Formula & Space group & Case & expt. & Theory & Remark & Result \\
\hline
orthorhombic Sr$_3$InO & Pmma, No. 51 & neutral V$_\text{In}$, calculated in a cell of 30 atoms & - & r2SCAN+D3(BJ) & - & near-Fermi-level density of states (DOS, window half-width ≈ 0.4 eV) 0.527 states/eV per atom \\
Zr5Si3N & P-31m & - & - & r²SCAN & - & near-Fermi-level density of states (DOS, window half-width ≈ 0.4 eV) 0.411 states/eV per atom \\
tetragonal MgCu$_2$SiSe$_4$ & I$\bar{4}$2m, No. 121 & (100)-oriented surface, 11.3 Å thick & - & GAM & - & electron affinity (EA) 4.41 eV \\
tetragonal Hg$_2$Zn$_3$Te$_5$ & I$\bar{4}$m2, No. 119 & - & - & Stillinger-Weber (force field) & - & G$_{VRH}$ 17.49 GPa; E$_{VRH}$ 46.79 GPa; elastic stiffness constant C$_{11}$ 76.93 GPa; elastic stiffness constant C$_{12}$ 31.03 GPa; elastic stiffness constant C$_{13}$ 37.79 GPa; elastic stiffness constant C$_{33}$ 65.37 GPa \\
tetragonal Fe$_5$Al$_4$Si & P4/mmm, No. 123 & (110)-oriented surface, 6.0 Å thick & - & vdW-DF2 & - & work function φ 4.95 eV \\
hexagonal LiYbPb & P$\bar{6}$m2, No. 187 & (11$\bar{2}$0)-oriented surface, 9.7 Å thick & - & SOGGA & doubtful & near-Fermi-level density of states (DOS, window half-width ≈ 0.2 eV) 0.515 states/eV per atom \\
YGaF6 & Fm-3m & (001) surface, 16.2 Å film & - & PBEsol & - & ionization potential 8.77 eV \\
tetragonal CsPbCl$_2$Br & P4/mbm, No. 127 & (101)-oriented surface, 9.4 Å thick & bulk CsPbCl2Br (alloy, Pnma): band gap 2.88 eV & PBEsol & - & theoretical minimum direct energy gap 3.021 eV \\
Cs4AuBr3 & Cmmm & - & - & LC-ωPBE & - & theoretical widest DOS gap near the Fermi level E$_F$ 8.177 eV; theoretical electronic gap between occupied and empty levels 8.177 eV \\
tetragonal K$_2$CdSnS$_4$ & I$\bar{4}$, No. 82 & (100)-oriented surface, 10.9 Å thick & - & LDA & - & electron affinity (EA) 3.77 eV \\
trigonal Si$_3$CGe$_2$ & P3m1, No. 156 & - & - & PBEsol & - & near-Fermi-level density of states (DOS, window half-width ≈ 0.2 eV) 0.150 states/eV per atom \\
α-cristobalite SiO2 & P41212 & (001) surface, 12.3 Å film & bulk SiO2 (amorphous): band gap 9.1 eV & PBEsol+D3(BJ) & - & theoretical bandgap 3.81 eV \\